Simulation summary

Formula, Space group, System, Functional, Remark, Result, experimental value
"AlN with dual cation substitution by Ca (12.5%) and Hf (12.5%) in the layered-hexagonal (h-BN-type) phase, layers held planar", -, "fully relaxed, single Al36Ca6Hf6N48 SQS", r2SCAN, not checked against measurements, a-axis length 3.430 Å; unit-cell edge c 4.357 Å, -
ZB AlN containing 8.33% ytterbium (cation basis), -, "fully relaxed, single Al44Yb4N48 SQS", PBEsol, not checked against measurements, a-axis length 4.439 Å, -
orthorhombic WAlB, Cmcm, -, r2SCAN, -, unit cell dimension a 3.2034 Å; b-axis lattice constant 13.911 Å; unit-cell edge length c 3.1062 Å, "a = 3.202, b = 13.906, c = 3.102 Å (single crystal, 293 K, single-crystal diffraction, on the paper's own axes)"
Fe-substituted wurtzite AlN (4.17% cation-site substitution), -, "fully relaxed, single Al46Fe2N48 SQS", HSE06, not checked against measurements, a-axis length 3.110 Å; unit-cell edge c 4.977 Å, -
"Zn+Zr co-substituted rocksalt GaN (cation-site fractions: 8.33% Zn, 8.33% Zr)", -, "fully relaxed, single Ga40Zn4Zr4N48 SQS", PBEsol, not checked against measurements, a-axis length 4.270 Å, -
L12 NbRu3, Pm-3m, -, PBEsol, -, unit cell dimension a 3.852 Å, -
"Mg+Si co-substituted rocksalt AlN (cation-site fractions: 12.5% Mg, 12.5% Si)", -, "fully relaxed, single Al36Mg6Si6N48 SQS", LDA, not checked against measurements, a-axis length 4.020 Å, -
wurtzite-type AlN, -, "(0001) growth plane, -3% biaxial strain", PBEsol, not checked against measurements, a-axis length 3.020 Å; unit-cell edge c 5.067 Å, -
polar orthorhombic (Pca21) HfO2 with Gd on 3.12% of the cation sites and F on 1.56% of the anion sites, -, "stress-free, one quasi-random Hf31GdO63F cell", r2SCAN+rVV10, not checked against measurements, a-axis length 5.242 Å; unit-cell parameter b 5.031 Å; unit-cell edge c 5.059 Å, -
wurtzite AlN:Si with 6.25% cation-site substitution and 2.08% of cation sites vacant for charge compensation, -, "(0001) film, +3% biaxial strain, one Al44Si3N48 SQS", r2SCAN+rVV10, not checked against measurements, a-axis length 3.188 Å; unit-cell edge c 4.875 Å, -
polar Pca2₁ HfO2 containing Al on 6.25% of cation sites together with compensating O-site vacancies on 1.56% of O sites, -, "(001) film, +1% biaxial strain, one Hf30Al2O63 SQS", r2SCAN+rVV10, not checked against measurements, a-axis length 5.275 Å; unit-cell parameter b 5.048 Å; unit-cell edge c 5.006 Å, -
RP Sr2TiO4, -, "epitaxial (001) film at +0.5% misfit strain, I4/mmm symmetry, axes referred to the undistorted Ruddlesden-Popper cell, a ≤ b", r2SCAN+rVV10, not checked against measurements, unit-cell dimension a 3.895 Å; b lattice parameter 3.895 Å; cell parameter along the c axis 12.515 Å; cell volume per formula unit 94.95 Å^3; avg. ∠M–X–M (X = anion linking MX₆ octahedra) 180.0 degrees, -
wurtzite GaN with Y on 8.33% of the cation sites, -, "(0001) film at +3% biaxial strain, one quasi-random Ga44Y4N48 cell", LDA, not checked against measurements, a-axis length 3.302 Å; unit-cell edge c 5.071 Å, -
ZB AlN containing 33.3% lutetium (cation basis), -, "fully relaxed, single Al32Lu16N48 SQS", PBEsol, not checked against measurements, a-axis length 4.608 Å, -
rutile TiO2 with 2 Nd for Ti and 1 O vacancy in 8 formula units, -, "lowest arrangement found, stress-free, space group P1, the ideal rutile cell's axes a ≤ b", LDA, not checked against measurements; the rutile cell is partly reconstructed, unit-cell dimension a 5.004 Å; b lattice parameter 5.023 Å; cell parameter along the c axis 3.008 Å; cell volume per formula unit 36.80 Å^3; maximum angular distortion of the unit cell from 90° 12.5 degrees, -
ZB AlN containing 41.7% gadolinium (cation basis), -, "fully relaxed, single Al28Gd20N48 SQS", PBEsol, not checked against measurements, a-axis length 4.738 Å, -
zinc blende AlN with Ge on 12.5% of the cation sites and compensating vacancies on 4.17% of the cation sites, -, "stress-free, one quasi-random Al40Ge6N48 cell", r2SCAN+rVV10, not checked against measurements, a-axis length 4.376 Å, -
"polar orthorhombic (Pca21) Hf0.5Zr0.5O2 with Gd on 12.5% of the cation sites, Ge on 6.25% of the cation sites and compensating vacancies on 3.12% of the O sites", -, "stress-free, one quasi-random Hf13Zr13Gd4Ge2O62 cell", r2SCAN, not checked against measurements, a-axis length 5.263 Å; unit-cell parameter b 5.115 Å; unit-cell edge c 5.134 Å, -
"calcium- and hafnium-codoped wurtzite GaN, with 16.7% and 16.7% of cation sites occupied, respectively", -, "(0001) film, -2% biaxial strain, one Ga32Ca8Hf8N48 SQS", LDA, not checked against measurements, a-axis length 3.251 Å; unit-cell edge c 5.345 Å, -
"layered hexagonal phase of AlN with a gadolinium cation fraction of 25%, constrained to stay flat", -, "fully relaxed, single Al36Gd12N48 SQS", r2SCAN, not checked against measurements, a-axis length 3.480 Å; unit-cell edge c 4.531 Å, -
zinc blende GaN with Ca on 16.7% of the cation sites and Zr on 16.7% of the cation sites, -, "stress-free, one quasi-random Ga32Ca8Zr8N48 cell", r2SCAN+rVV10, not checked against measurements, a-axis length 4.692 Å, -
a (110) superlattice of rock-salt SrO and BaO, -, "2 and 1 cation planes in turn, stress-free, space group Immm, pseudocubic axes a ≤ b", r2SCAN+rVV10, not checked against measurements, unit-cell dimension a 5.270 Å; b lattice parameter 5.270 Å; cell parameter along the c axis 5.282 Å; cell volume per formula unit 36.68 Å^3; maximum angular distortion of the unit cell from 90° 0.5 degrees, -
polar o-HfO2 co-doped with cation-site V (3.12%) and anion-site N (1.56%), -, "fully relaxed, single Hf31VO63N SQS", r2SCAN+rVV10, not checked against measurements, a-axis length 5.236 Å; unit-cell parameter b 5.008 Å; unit-cell edge c 5.039 Å, -
polar Pca2₁ Hf0.5Zr0.5O2 containing Y on 6.25% of cation sites together with compensating O-site vacancies on 1.56% of O sites, -, "(111) film, +1% biaxial strain, one Hf15Zr15Y2O63 SQS", r2SCAN, not checked against measurements, a-axis length 5.295 Å; unit-cell parameter b 5.089 Å; unit-cell edge c 5.126 Å, -
perovskite BaTiO3 with 1 Ti replaced by Hf in a supercell of 8 formula units, -, "sp. gr. R3m, zero applied stress, pseudo-cubic basis with c ≥ b ≥ a", PBEsol, not checked against measurements, unit-cell dimension a 4.015 Å; b lattice parameter 4.015 Å; cell parameter along the c axis 4.015 Å; cell volume per formula unit 64.71 Å^3; avg. ∠M–X–M (X = anion linking MX₆ octahedra) 172.8 degrees; maximum angular distortion of the unit cell from 90° 0.1 degrees, -
"Y–Ge co-doped polar o-phase ZrO2 (Pca2_1) with Y on 6.25% and Ge on 3.12% of cation sites, compensated by vacancies on 1.56% of O sites", -, "fully relaxed, single Zr29Y2GeO63 SQS", LDA, not checked against measurements, a-axis length 5.204 Å; unit-cell parameter b 5.034 Å; unit-cell edge c 5.055 Å, -
"layered hexagonal phase of Ga0.75Sc0.25N with an aluminum cation fraction of 50%, constrained to stay flat", -, "fully relaxed, single Al24Sc12Ga12N48 SQS", PBEsol, -, a-axis length 3.408 Å; unit-cell edge c 4.340 Å, -
wurtzite ZnO with Ca on 25% of the cation sites, -, "(0001) film at -1% biaxial strain, one quasi-random Zn36Ca12O48 cell", r2SCAN, not checked against measurements, a-axis length 3.344 Å; unit-cell edge c 5.305 Å, -
wurtzite GaN:Si with 18.8% cation-site substitution and 6.25% of cation sites vacant for charge compensation, -, "fully relaxed, single Ga36Si9N48 SQS", PBEsol, not checked against measurements, a-axis length 3.134 Å; unit-cell edge c 5.114 Å, -
tetragonal Ta2Si, I4/mcm, -, PBEsol, -, unit cell dimension a 6.1338 Å; unit-cell edge length c 5.0426 Å, a = 6.157 Å (tetragonal)
rock salt GaN with Lu on 16.7% of the cation sites, -, "stress-free, one quasi-random Ga40Lu8N48 cell", r2SCAN, not checked against measurements, a-axis length 4.331 Å, -
a (101) superlattice of rutile TiO2 and SiO2, -, "2 and 1 cation planes in turn, stress-free, space group P21/c, the ideal rutile cell's axes", r2SCAN+rVV10, not checked against measurements, unit-cell dimension a 4.415 Å; b lattice parameter 4.439 Å; cell parameter along the c axis 2.886 Å; cell volume per formula unit 28.28 Å^3; maximum angular distortion of the unit cell from 90° 0.5 degrees, -